First-principles data

Q: What does the RPA on formation and cohesion (on r²SCAN's orbitals) give for YZrRe4 (space group P6_3mc)?
A: The E_coh (RPA) is 7.23 eV atom⁻¹.

Q: What does DFT-r2SCAN give for Ba21OSe6S8F12 (space group P31m)?
A: The shear elastic modulus is 24 GPa and the elastic modulus (E) is 61 GPa.

Task: estimate the DFT-r2SCAN result for La2Ir (space group P42/mnm).
Answer: density of states at the Fermi level 0.764 per eV per atom

Task: estimate the a learned potential, on slabs that it relaxed and DFT didn't result for type-I clathrate Ge15P8Te4 (face: (1 0 0)).
Answer: average surface energy of the equilibrium crystal shape from slabs relaxed with a machine-learned potential rather than DFT 0.64 J m⁻², relative area of the predominant {hkl} family on the equilibrium crystal shape (ECS), from MLIP-optimized slabs without DFT reoptimization 38 %, flatness of the Wulff polyhedron based on surface slabs relaxed only with a machine-learned force field 1, elongation of the Wulff polyhedron based on surface slabs relaxed by a machine-learned force field instead of DFT 1, sphericity of the equilibrium crystal shape from slabs relaxed with a machine-learning potential rather than DFT 0.96 and area fraction of {100} facets in the Wulff shape (MLIP-relaxed slabs, no DFT relaxation) 14 %

Task: estimate the r²SCAN+U+rVV10 result for Cs2Y2Ti3O10 (space group P-1).
Answer: shear elastic modulus 47 GPa and elastic modulus (E) 116 GPa

Task: estimate the DFT-r2SCAN result for the (10-17) surface plane of ilmenite-type MgTiO3.
Answer: surface energy per unit area 1.19 J m⁻²

Task: estimate the DFT-HSE06 result for Hf15OsO32 (space group P1).
Answer: calculated Eg (with SOC) 2.84 eV

Task: estimate the r²SCAN+rVV10 result for LiCr4Rh(CO)20(C2HNF2)3(CN)F2 (space group P1).
Answer: bulk modulus 14 GPa

Task: estimate the r²SCAN, quasi-harmonic to first order result for Na2GeO3 (space group Cmc21).
Answer: mean linear thermal expansion coefficient at 300 K from r2SCAN 16.2 ×10⁻⁶ K⁻¹, linear thermal expansivity α averaged from 300 K to 1000 K using the r2SCAN meta-GGA 18.1 ×10⁻⁶ K⁻¹, mode-averaged Grüneisen parameter at 300 K calculated with the r²SCAN functional 1.19 and r2SCAN thermal pressure coefficient at 300 K 2.79 MPa/K

Q: What does DFT-r2SCAN give for the (100) surface of Cs4BaCaH8 (space group Cmmm)?
A: The ionization potential is 3.91 eV.

Q: What does DFT-r2SCAN give for CuGe2 (space group Cmcm)?
A: The density is 6.10 g/cm³, the energy above the convex hull of competing phases is 209 meV/atom, the E_coh per atom is 3.68 eV atom⁻¹ and the density of states at the Fermi level is 0.24 per eV per atom.

Q: What does DFT-r2SCAN give for CsHf4O7N (space group P4_2/m)?
A: The average volume per atom is 14.6 A^3/atom.

Q: What does r²SCAN+rVV10 give for Cs2CaP2S6 (space group P21/c)?
A: The total magnetic moment per atom is 0.00 Bohr magnetons per atom.

Task: estimate the an estimate of Ce³⁺'s light (r²SCAN+U ΔSCF and a learned potential's force constants) result for SrSn(PO4)2 (space group C2/c).
Answer: predicted Stokes shift ΔS of the Ce³⁺ activator 0.13 eV and estimated PL linewidth of each Ce(III) doublet component at T = 300 K 150 meV

Task: estimate the r²SCAN+rVV10 result for Zn3BeSe4 (space group P-4m2).
Answer: total magnetic moment per atom 0.00 Bohr magnetons per atom

Task: estimate the DFT-r2SCAN result for LiCo2Ge (space group Fm-3m).
Answer: average volume per atom 10.8 A^3/atom
When it is measured, the volume is 11.41 Å³/atom (diffraction).